Computed values

Au2ZnSnSeTe3 (space group Cm) / GGA-PBEsol / bulk modulus B_0 54 GPa
magnesium sulphide (space group Pmmn) / PET-OMAD-S (machine-learned potential) / bulk modulus B_0 40 GPa [observed: MgS (Fm-3m): bulk modulus = 78.9 GPa]
Ag2ZnSiTe4 (space group I-4) / PET-OMat-S (machine-learned potential) / bulk modulus B_0 41 GPa
InGeSb2 (space group R-3m) / HSE06 hybrid DFT / bulk modulus B_0 61 GPa
TaNb3AsN3 (space group Pmm2) / GGA-PBEsol / bulk modulus B_0 264 GPa
Hf-Zn-Ga compound Hf2ZnGa5 (space group Cmmm) / PET-OMAD-S (machine-learned potential) / bulk modulus B_0 107 GPa
rock-salt scandium antimonide / PET-OMAD-S (machine-learned potential) / bulk modulus B_0 68 GPa [observed: bulk modulus = 58 GPa]
ZrIrSb (space group F-43m) / GGA-PBEsol / bulk modulus B_0 165 GPa
GaBiS3 (gallium bismuth sulfide) (space group P21/m) / PBE0 / bulk modulus B_0 35 GPa
Ba2HFI2 (space group P-4m2) / optB88-vdW / bulk modulus B_0 34 GPa
RbKMgH4 (rubidium potassium magnesium hydride) (space group I4mm) / PBEsol+D4 / bulk modulus B_0 23 GPa
pyrite-type stannic oxide / r2SCAN meta-GGA / bulk modulus B_0 230 GPa [observed: bulk modulus = 252 GPa (powder, multi-anvil X-ray diffraction)]
CaAl2SiSn (space group P3m1) / GGA-PBEsol / bulk modulus B_0 55 GPa
Ba4PBiO (space group I4mm) / GGA-PBEsol / bulk modulus B_0 37 GPa
YPtAuAg (space group I-4m2) / HSE06 hybrid DFT / bulk modulus B_0 119 GPa
Sc2Co3Ir3B4 (scandium cobalt iridium boride) (space group Cmmm) / GGA-PBEsol / bulk modulus B_0 256 GPa
Bi4SeS3Te2 (space group Pm) / SevenNet-l3i5+D3(BJ) (machine-learned potential) / bulk modulus B_0 28 GPa
CsClBr6 (space group R-3m) / GGA-PBEsol / bulk modulus B_0 10 GPa
Hf2Nb2CN3 (space group P4mm) / PET-OMAD-S (machine-learned potential) / bulk modulus B_0 256 GPa
Nb2Ni4Al3Ge3 (niobium nickel aluminum germanide) (space group I4/mmm) / GGA-PBEsol / bulk modulus B_0 165 GPa
MnSnN2 (manganese tin nitride) (space group I-42d) / PET-OMat-S (machine-learned potential) (remark: not the ground state) / bulk modulus B_0 125 GPa
Y-Rh-Pt compound YRhPt (space group Imma) / MACE-MPA-0 (machine-learned potential) / bulk modulus B_0 151 GPa
Y2ZrInO (yttrium zirconium indium oxide) (space group P4/mmm) / MACE-MPA-0 (machine-learned potential) / bulk modulus B_0 83 GPa
ZnFeSb (space group P4/nmm) / GGA-PBEsol / bulk modulus B_0 119 GPa
chalcopyrite zinc germanium nitride / PET-OMat-S+D3(BJ) (machine-learned potential) / bulk modulus B_0 168 GPa
Gd-Pd-Zn-Al compound GdPdZn2Al (space group Imm2) / GGA-PBEsol / bulk modulus B_0 93 GPa
TiNi5P (titanium nickel phosphide) (space group P4/mmm) / GGA-PBEsol / bulk modulus B_0 212 GPa
In2Ga2AlSb5 (indium gallium aluminum antimonide) (space group I-4m2) / PET-OMAD-S (machine-learned potential) / bulk modulus B_0 44 GPa
VRh (space group P2/m) / HSE06 hybrid DFT / bulk modulus B_0 262 GPa
Ti2Ge5C7 (space group R3m) / PET-OMat-S+D3(BJ) (machine-learned potential) / bulk modulus B_0 167 GPa
BaAuAl2Ge (barium gold aluminum germanide) (space group I4mm) / HSE06 hybrid DFT / bulk modulus B_0 67 GPa
Sc3Zn2Ga (space group P-3m1) / PET-OMat-S (machine-learned potential) / bulk modulus B_0 76 GPa